Compound; Symmetry; System; Method; Remark; Result; experiment
Pd3In(0001) surface; P6_3/mmc, hexagonal; 6.8 Å thick layer; MACE-MPA-0 (machine-learned potential); -; surface energy 1.16 J/m^2; -
L12 Ni3Fe; Pm-3m, cubic; Ga(Fe) defect, site fraction 1/8; DFT (PBEsol); -; substitution energy E_sub -0.95 eV; -
CaRuCoAs2; I-4m2; (100) surface, 7.9 Å film; HSE12s; -; work function 4.27 eV; -
Ta2Nb5(0001) surface; R-3m, rhombohedral; 6.6 Å thick layer; DFT (PBEsol); -; surface energy 2.96 J/m^2; -
MnFe4PtNi4; P4mm, tetragonal; -; DFT (PBEsol); -; "c13 152.9 GPa; c33 318.2 GPa; c44 141.5 GPa; max. atomic spin moment m_s 2.671 μB; ν_VRH 0.271; v_L (polycrystal) 5.789 km s⁻¹"; -
delafossite CuGaO2; R-3m, rhombohedral; Mo(Ga) defect, 14.3% Mo doping; RS-DDH; -; "computed largest energy gap near the Fermi level 1.910 eV; computed occupied-unoccupied gap 1.910 eV; total spin moment m_s of the cell 3 μB; max. atomic spin moment m_s 2.512 μB"; undoped CuGaO2 (R-3m): band gap = 2.55 eV (powder, optical absorption)
Fe10Si; C2/m; (100) surface, 5.0 Å film; r2SCAN meta-GGA; -; surface energy 2.73 J/m^2; -
Pb3CdTe4; R-3m, rhombohedral; -; SOGGA; -; computed energy gap 0.39 eV; -
RaWF6(11-20) surface; R-3m, rhombohedral; 11.4 Å thick layer; r2SCAN meta-GGA; -; ionization potential (IP) 3.83 eV; -
LaNbPO(100) surface; P4/nmm, tetragonal; 12.0 Å thick layer; r2SCAN meta-GGA; -; work function 3.42 eV; -
Hf2Zr5TiC4N4; C2/m; -; HISS; -; computed energy gap 0.00 eV; -
MgCdZn3Te5(11-20) surface; R3m, rhombohedral; 4.4 Å thick layer; HSE06 hybrid DFT; -; EA 2.84 eV; -
Sr6TiO8; Fm-3m, cubic; K(Sr) defect, site fraction 1/12; r2SCAN meta-GGA; -; max. atomic spin moment m_s 0.202 μB; -
In8P4As3Sb; P3m1, trigonal; -; HSE06 hybrid DFT; -; "computed occupied-unoccupied gap 0.016 eV; computed largest energy gap near the Fermi level 0.235 eV"; -
AlBNP(11-20) surface; P3m1, trigonal; 4.7 Å thick layer; r2SCAN meta-GGA; -; computed energy gap 1.75 eV; -
Mg2ZnWO6; R3, rhombohedral; -; AM05; -; "computed largest energy gap near the Fermi level 2.893 eV; computed occupied-unoccupied gap 2.893 eV"; -
CdIn2O4; I4_1/amd, tetragonal; W(Cd) defect, site fraction 1/4; GAM; -; total spin moment m_s of the cell 0.001 μB; -
TaSe2; Cmcm; -; mBEEF; -; electronic density of states near the Fermi level (within about 0.4 eV) 0.634 states/eV per atom; -
CuAu-ordered CuInS2; -; -; DFT (PBEsol); -; E_f -0.52 eV atom⁻¹; CuInS2 (I-42d): formation enthalpy = -222 kJ/mol (give or take 0.034, from 902 to 1,110 K, by Knudsen-cell mass spectrometry)
In2GaAs3; I-4m2, tetragonal; Cd(In) defect, 10% Cd doping; DFT (PBEsol); -; computed occupied-unoccupied gap 0.000 eV; -
HZn2BO4; P2_1, monoclinic; V(B)[0] defect, 32-atom supercell; SOGGA; -; "total spin moment m_s of the cell 1 μB; max. atomic spin moment m_s 0.575 μB"; -
W2Mo2S5Te3; P3m1, trigonal; V(Te)[0] defect (site 3 of 3), 48-atom cell, chemical potentials of the pure elements; OFR2; doubtful: it includes the strain energy of another functional's geometry; E_f 1.90 eV; -
CdAs2; I4122; Ag substituting for As, 1 in 16; DFT-LDA; doubtful: it includes the strain energy of another functional's geometry; substitution energy E_sub 1.74 eV; -
ZrPt2S6; C2/m, monoclinic; free-standing 2D crystal, 1L; HSE06+D3; -; "average distance from each atom to its closest neighbor 2.399 Å; thickness between the outermost atoms 2.975 Å; lattice parameter a 3.562 Å; unit cell dimension b 17.78 Å"; -
PtPd2Te6; R-3, rhombohedral; -; PET-MAD-S 1.6 (machine-learned potential); -; average volume per atom 25.7 Å³ per atom; -
ordered Si0.5Ge0.375Sn0.125; Amm2, orthorhombic; Si(Sn)[0] defect, 32-atom cell, chemical potentials of the pure elements; AM05; doubtful: it includes the strain energy of another functional's geometry; E_f -0.63 eV; -
AgMnO4; P2_1/c, monoclinic; -; vdW-DF2; -; computed minimum direct energy gap 0.637 eV; -
Hf3SnSe6Te2; Cm, monoclinic; -; r²SCAN+D3(BJ); -; average volume per atom 27.4 Å³ per atom; -
RhPtCu4(110) surface; P4/mmm, tetragonal; 3.8 Å thick layer; TM; doubtful: it includes the strain energy of another functional's geometry; surface energy 2.37 J/m^2; -
Li2PbMnCl6; R-3, rhombohedral; -; DFT (PBEsol); -; computed energy gap 1.79 eV; -
Ga8N7P; Cm, monoclinic; V(N)[0] defect (site 1 of 5), 32-atom cell, chemical potentials of the pure elements; PET-OMAD-S (machine-learned potential); -; E_f 2.36 eV; -
NbRh2Zn; I4/mmm, tetragonal; -; HSE06 hybrid DFT; doubtful: it includes the strain energy of another functional's geometry; E_f -0.72 eV atom⁻¹; -